DFT results

According to WC, Ba2P2O5 in P4/mmm (on the lattice of Ba2V2O5) has a density of states within about 0.2 eV of the Fermi level of 0.113 states/eV per atom. At the MACE-MPA-0 (machine-learned potential) level, Pb3SnHgTe5 in R3m, no. 160 shows a formation energy of -0.33 eV per atom. According to r2SCAN, Zr4Ir4FeCoNi2Al4 in I-42m, no. 121 (under biaxial strain of +4.5% in the (001) plane) has a density of states within about 0.4 eV of the Fermi level of 0.491 states/eV per atom and a spin polarisation near the Fermi level of 10.69 %. As measured, AlMn (P4/mmm) has a = 2.773, c = 3.608 Å (powder, synchrotron X-ray diffraction). As measured, AlMn (τ (L1_0), P4/mmm) has a density of 5.2 g/cm³. At the PBEsol level, AlMn in P4/mmm, no. 123 (remark: not the ground state) shows a lattice constant a of 2.790 Å, a lattice constant c of 3.193 Å, a density of 5.473 g/cm³, a mean distance to the nearest neighbour of 2.538 Å, a shortest distance from Al to its first shell of neighbours of 2.538 Å and a longest distance from Al to its first shell of neighbours of 2.790 Å. According to RPA@r²SCAN, ordered ScAs0.5Sb0.5 in P4/mmm, no. 123 (P2/m-ordered, unlike-pair fraction 67%) has an energy relative to the R-3m order of 52.01 meV/atom. At the PET-OMAD-S (machine-learned potential) level, Sc4SbTe4 in C2/m, no. 12 (uniaxial strain ∥ [001]: +2%, transverse dimensions constant) shows an energy relative to the unstrained cell of 2.207 meV/atom and a uniaxial stress, positive in tension of 1.349 GPa. At the vdW-DF3-opt2 level, RbZnAs in P63/mmc, no. 194 (remark: doubtful: the gap is so narrow that the bands may be crossed or inverted) shows a theoretical band gap of 0.05 eV. According to HSE06, V4AlSn in I422, no. 97 (constrained to the Ta4AlSn lattice) has a bulk modulus of 58 GPa. According to TASK, FeTaNbO6 in Cm, no. 8 (parallel spin alignment) has a largest spin moment on one atom of 3.728 μB. At the GLLB-SC level, GeTi3O8 in P2/m shows a hole mass (harmonic mean over directions) of 2.064 m_e. According to PBEsol, TaAlCo3Cu in R3m, no. 160 has a density of states within about 0.2 eV of the Fermi level of 1.213 states/eV per atom, a spin polarisation near the Fermi level of -41.86 % and a largest spin moment on one atom of 0.523 μB. According to r2SCAN, Sr4CoAg3 in R-3m, no. 166 (remark: not the ground state) has a bulk modulus of 30 GPa.